the study of adsorption in HSE06 (starting from r2SCAN's structures) predicts that the V4SrO10 (001) surface (space group P-1, triclinic) has an adsorption energy of H by HSE06 of -0.98 eV.
r2SCAN meta-GGA gives the Al4Mg8La (001) surface (space group I4/mmm, tetragonal) a surface energy of 0.83 J/m2.
r2SCAN+rVV10 gives MgSn3 (space group Pm-3m) an energy of formation of 0.05 eV/atom.
r2SCAN meta-GGA gives Sc3GeC (space group Pm-3m, cubic) an energy of formation of -0.85 eV/atom.
learned potential, on a structure that it relaxed and DFT didn't predicts that the OsV3Ta2 (0001) surface (space group R-3m, rhombohedral) has an adsorption energy of CO by a learned potential, on a structure that it relaxed and DFT didn't of -2.85 eV.
HSE06 hybrid DFT gives Al2Mg2Te2S3 (space group P-3m1, trigonal) a calculated least direct gap of 3.65 eV and a calculated band gap with spin-orbit coupling of 2.69 eV.
r2SCAN+rVV10 predicts that the Zr2Te3 (11-20) surface (space group R-3, rhombohedral) has a surface energy of 0.76 J/m2.
r2SCAN meta-GGA gives Mg4CN4 (space group Pnma, orthorhombic) (remark: no self-trapped carrier was found) a hole self-trapping energy of 0.00 eV.
HSE06 hybrid DFT predicts that MoO3 (space group Pbcn) has a calculated least direct gap of 2.69 eV, a calculated band gap with spin-orbit coupling of 2.68 eV and a density of 4.24 g/cm³. When MoO3 (Pnma) is measured, the density is 4.7 g/cm³ (298 K). When MoO3 (orthorhombic alpha-MoO3, Pnma) is measured, the smallest direct gap is 3.2 eV (nanostructure, diffuse reflectance spectroscopy) and the band gap is 3.2 eV.
r2SCAN+rVV10 gives CdCuAgGeSe4 (space group I-4, tetragonal) a bulk modulus of 61 GPa.
r2SCAN meta-GGA gives the (100) surface of Fe2BeSi (space group I4/mmm) an adsorption energy of O by r2SCAN of -1.27 eV, an adsorption energy of N by r2SCAN of -0.75 eV and an adsorption energy of N less that of O by r2SCAN of 0.515 eV.
r2SCAN meta-GGA gives the V8N (001) surface (space group P4_2/mnm, tetragonal) a surface energy of 3.06 J/m2.
r2SCAN meta-GGA predicts that the neutral V_Cu defect in ZnCu2SiSeS3 (space group Cm, monoclinic) (μ_Cu at the Cu-rich limit) has a defect formation energy of 0.39 eV.
r2SCAN+rVV10 predicts that ZrNBr (space group R-3m) has a volume of 18.7 Å³/atom. In experiments on ZrNBr (Pmmn), the volume is 21.37 Å³/atom (diffraction).
r2SCAN meta-GGA predicts that ordered MgTe0.75Se0.25 (space group P-4m2, tetragonal) has an electronic permittivity by r2SCAN of 4.83.
r2SCAN+rVV10 gives SnCsS3 (space group P-1, triclinic) a calculated band gap of 2.01 eV. Experiment gives it a band gap of 2.44 eV (triclinic).
r2SCAN meta-GGA gives V5SiC2 (space group Cmcm, orthorhombic) a calculated band gap of 0.00 eV.
r2SCAN meta-GGA gives ordered Sn0.5Si0.5S2 (space group I-4, tetragonal) a calculated band gap of 2.71 eV.
r2SCAN meta-GGA predicts that α-quartz GeO2 has an energy of formation of -1.76 eV/atom. As measured, it has a formation enthalpy of -550 kJ/mol (298 K, thermochemical tables).
RPBE predicts that the (10-11) surface of Ba3ZnIr2O9 (space group P63/mmc) (slab: large) has an adsorption energy of O by RPBE of 1.371 eV.
r2SCAN+rVV10 predicts that the Sc3GeSe2 (010) surface (space group Immm, orthorhombic) has a surface energy of 0.84 J/m2.
r2SCAN+rVV10 predicts that Bi4PdPr2 (space group P-4m2, tetragonal) has a bulk modulus of 64 GPa.
r2SCAN+rVV10 gives Ti4Ca4O11 (space group P1, triclinic) (remark: the magnetic order is undecided) a largest atomic moment of 0.30 μB, a magnetisation of 0.10 T, a size of the spin polarisation at Fermi level of 67 % and a lead of parallel spins over the best other order of 4 meV per magnetic atom.
a learned potential, on a structure that the potential relaxed and DFT didn't predicts that HfSb (space group Fm-3m, cubic) has a volume by a learned potential, on a structure that it relaxed and DFT didn't of 23.86 Å³ per atom, a formation energy by a learned potential, on a structure that it relaxed and DFT didn't of -0.489 eV per atom and an energy above rivals by a learned potential, on a structure that it relaxed and DFT didn't of 232 meV per atom.
the study of a defect (r2SCAN, against HSE06's band edges) predicts that the Al_i defect in 2H-SiC (space group P6_3mc, hexagonal) has a defect's formation energy in mid-gap, under the growth that favours it of 6.68 eV and an interstitial's formation energy in mid-gap, from its element of 6.68 eV.
HSE06+D3 predicts that Cu2SeBr (space group I-42d, tetragonal) has a largest atomic moment of 0.25 μB and a magnetisation of 0.13 T.
r2SCAN meta-GGA gives the Al9Ir2La (001) surface (space group I4_1/amd, tetragonal) a surface energy of 1.10 J/m2.
r2SCAN meta-GGA predicts that Cu2HgSiSe2S2 (space group C2) has an energy of formation of -0.42 eV/atom.
GGA-PBEsol gives Sn2Al2La3 (space group Immm, orthorhombic) a shear modulus of 37 GPa and a Young's modulus of 92 GPa.
r2SCAN+rVV10 gives Mg3PdCu (space group P213) a net moment of 0.00 μB/atom.
r2SCAN meta-GGA predicts that Hf15RhY16O56 (space group R-3m, rhombohedral) has a volume of 12.9 Å³/atom.
r2SCAN+rVV10, without spin-orbit coupling, over all directions gives CuNd2KS4 (space group Cmcm, orthorhombic) a mean electron mass of 0.64 m_e.